DFT results

Calculations on InBNSb (#156) with PBE+D3(BJ) yield a bulk elastic modulus of 91 GPa. Calculations on the lanthanum yttrium aluminum oxide La$_2$YAlO$_6$ (#156) with SevenNet-l3i5 (machine-learned potential) yield an atomic volume of 14.0 A^3/atom. Calculations on Ca3Hf3Si2C2 (P-4m2) with r2SCAN yield a density ρ of 6.305 g/cm^3, a mean nearest-neighbour (NN) spacing of 2.443 Å, an a of 4.590 Å, a lattice parameter c of 9.200 Å and a mean bond length between the Si site and its 12 nearest neighbours of 3.249 Å. Calculations on the rubidium bismuth chloride Rb$_3$BiCl$_6$ (#225) with r2SCAN yield a ΔH$_f$ of -1.77 eV per atom. Calculations on Pb$_2$SSe (#129) ([100], [001] shear strain component = +2.25%) with r2SCAN+rVV10 yield a strain energy of 0.815 meV/atom and a shear stress σ$_s$ of 0.421 GPa. Calculations on sillimanite (Al2SiO5) (Pnma) (+2% uniaxial strain along [001]) with PBEsol yield an a of 7.630 Å, a cell length b of 5.778 Å, a lattice parameter c of 7.668 Å, a density ρ of 3.184 g/cm^3, a mean nearest-neighbour (NN) spacing of 1.689 Å and a minimum distance from Si to its nearest neighbors of 1.591 Å. Measurements on Al2SiO5 (Pnma) find a = 7.681, b = 5.777, c = 7.488 Å (298 K, diffraction, on the paper's own axes). Measurements on unstrained Al2SiO5 (sillimanite, Pnma) find a density of 3.2 g/cm³. Calculations on a sheet of In5SbSe9 with HSE06@PBE yield a calculated E$_g$ of 0.84 eV. Calculations on Ag2PtGa (F-43m) with SevenNet-0 (machine-learned potential) yield a minimum optical phonon frequency ω$_{min}$ at the Γ point (imaginary modes negative) of 76.86 cm⁻¹. Calculations on the copper cadmium oxide Cu$_2$CdO$_4$ (#88) with SevenNet-0 (machine-learned potential) yield a Voigt–Reuss–Hill shear modulus of 37.90 GPa, a Young's modulus (Voigt–Reuss–Hill average) of 103.7 GPa, an energy difference ΔE with respect to the I41/amd phase of -47.71 meV/atom, a Hill-averaged Poisson ratio of 0.368, an aggregate compressional wave velocity V$_P$ of 5.297 km/s and a transverse wave speed c$_T$ in a polycrystalline solid of 2.422 km/s. With SevenNet-l3i5 (machine-learned potential), we obtain for Y2TaNbO8 (C2) (+1% biaxial strain in the (001) plane) an atomic volume of 12.9 A^3/atom. Calculations on the cobalt carbide Co$_3$C (#62) with PBEsol yield a net magnetization of 0.70 μB per atom. Calculations on the tantalum niobium phosphide TaNbP$_2$ (#44) (-2% (010) biaxial strain) with PET-MAD-S 1.6 (machine-learned potential) yield a strain energy of 12.68 meV/atom and a direction-averaged in-plane stress σ$_{ip}$ (positive for tension) of -6.504 GPa. Calculations on intermetallic CoAg$_2$Al$_5$ (#164) (+1.6% uniaxial deformation along [0001], cell otherwise fixed) with MS2 yield a net magnetization of 0.13 μB per atom. Calculations on W$_3$MoGeSi$_7$ (#44) with PBEsol yield an a of 4.551 Å, a cell length b of 9.104 Å, a lattice parameter c of 7.867 Å, a density ρ of 9.341 g/cm^3, a mean nearest-neighbour (NN) spacing of 2.588 Å and a minimum distance from W to its nearest neighbors of 2.587 Å. With r2SCAN, we obtain for CuBiO2 (R-3m) (remark: doubtful) a DOS near E$_F$ (about ±0.2 eV) of 0.088 states/eV per atom. With PBE, we obtain for wurtzite CdTe (#186) (remark: without LO-TO splitting) a highest Γ-point phonon frequency of 135 cm⁻¹. Measurements on CdTe (F-43m) find a highest zone-centre phonon of 141 cm⁻¹ (Raman scattering). With PET-MAD-S 1.6 (machine-learned potential), we obtain for Hf$_4$ZrCN$_4$ (#160) (+1% (0001) biaxial strain) a strain energy of 2.889 meV/atom and a direction-averaged in-plane stress σ$_{ip}$ (positive for tension) of 3.856 GPa. With PBEsol, we obtain for LaMnPS (P4/nmm) (at 8 GPa) a DOS near E$_F$ (about ±0.2 eV) of 0.487 states/eV per atom, a spin polarisation near the Fermi level of -2.57 % and a maximum site-projected spin moment of 1.590 Bohr magnetons. With LDA, we obtain for the tantalum platinum silicide TaPt$_2$Si$_3$ (#26) a DOS near E$_F$ (about ±0.4 eV) of 0.284 states/eV per atom. Calculations on the silver gallium aluminum sulfide Ag$_2$GaAlS$_4$ (#40) with PBE yield an atomic volume of 22.2 A^3/atom. Calculations on Sr2HfNbO6 (P4/mmm) with WC yield a DOS near E$_F$ (about ±0.2 eV) of 0.270 states/eV per atom. Calculations on the iron titanium oxide Fe$_2$TiO$_4$ (#227) with PBEsol yield a bulk elastic modulus of 192 GPa. Experimentally, it has a bulk modulus of 147 GPa (spinel). Calculations on Zr$_2$TiSiO$_8$ (#119) (-2% (001) biaxial strain) with B3LYP yield a calculated lowest direct band-gap energy E$_{dir}$ of 5.443 eV. With PBEsol, we obtain for the sodium magnesium arsenide NaMgAs (#129) (under 0.5 GPa pressure) (remark: doubtful) an ε$_s$ of 16.6.